Simulation summary

We ran DFT-HSE06 on ordered Si0.5Ge0.25Sn0.25 (P-4m2) and found that its calculated widest DOS gap near the Fermi level E_F is 0.778 eV and its calculated energy gap between occupied and unoccupied states is 0.778 eV. We ran DFT-PBEsol on Cu2CaSiS4 (I-42m) and found that its calculated widest DOS gap near the Fermi level E_F is 1.753 eV and its calculated energy gap between occupied and unoccupied states is 1.753 eV. We ran HSE06+D3(BJ) on a neutral tellurium monovacancy (V_Te) (site 1 of 6) in Bi2Sb4Se3Te6 (P3m1) (45-atom simulation cell) and found that its calculated widest DOS gap near the Fermi level E_F is 0.275 eV and its calculated energy gap between occupied and unoccupied states is 0.275 eV. When cation-ordered wurtzite WZn3N4 is calculated with DFT-PBEsol, the calculated widest DOS gap near the Fermi level E_F is 2.548 eV and the calculated energy gap between occupied and unoccupied states is 2.548 eV. Measurements on it find a band gap of 4.0 eV (powder, diffuse reflectance). When a substitutional germanium impurity at the nitrogen site (Ge_N) in MnCN2 (R-3m) (substituted fraction x = 1/16) is calculated with DFT-HSE06, the calculated widest DOS gap near the Fermi level E_F is 1.278 eV, the calculated energy gap between occupied and unoccupied states is 0.000 eV, the M_tot per cell is 1 μB and the largest local spin magnetic moment μ_spin is 4.545 μB. In experiments on undoped MnCN2 (R-3m), the band gap is 3.4 eV (powder, 295 K, N K-edge X-ray emission and absorption). When a substitutional aluminum impurity at the germanium site (Al_Ge) in Ca2GeS4 (Ama2) (substituted fraction x = 1/4) is calculated with DFT-PBEsol, the calculated widest DOS gap near the Fermi level E_F is 2.459 eV and the calculated energy gap between occupied and unoccupied states is 0.000 eV. When Te substituting for Ti in geikielite (MgTiO3) (R-3) (1 in 8) is calculated with DFT-HSE06, the calculated widest DOS gap near the Fermi level E_F is 2.943 eV and the calculated energy gap between occupied and unoccupied states is 2.943 eV. Experimentally, undoped MgTiO3 (R-3) has a band gap of 3.7 eV (298 K). When TaLaBa2O6 (C2/m) is calculated with GW (G₀W₀@HSE06), the calculated widest DOS gap near the Fermi level E_F is 5.428 eV and the calculated energy gap between occupied and unoccupied states is 5.428 eV. We ran DFT-HSE06 on a substitutional boron impurity at the gallium site (B_Ga) in ordered Ga0.25Al0.75N (Cc) (substituted fraction x = 1/4) and found that its calculated widest DOS gap near the Fermi level E_F is 4.445 eV and its calculated energy gap between occupied and unoccupied states is 4.445 eV. Measurements on Ga0.25Al0.75N (alloy, wurtzite, P63mc) find a band gap of 5.25 eV (film, 300 K, deep-UV photoluminescence). We ran HSE06+D3(BJ) on Bi substituting for Se (site 3 of 6) in In5Ga3Te2Se6 (P1) (1 in 12) and found that its calculated widest DOS gap near the Fermi level E_F is 0.830 eV and its calculated energy gap between occupied and unoccupied states is 0.000 eV. We ran DFT-HSE06 on MgS (F-43m) and found that its calculated widest DOS gap near the Fermi level E_F is 4.564 eV and its calculated energy gap between occupied and unoccupied states is 4.564 eV. We ran TPSSh on neutral antisite arsenic on the phosphorus sublattice (As_P) in AlIn2PAs2 (I-4m2) (30-atom simulation cell) and found that its calculated widest DOS gap near the Fermi level E_F is 1.308 eV and its calculated energy gap between occupied and unoccupied states is 1.308 eV.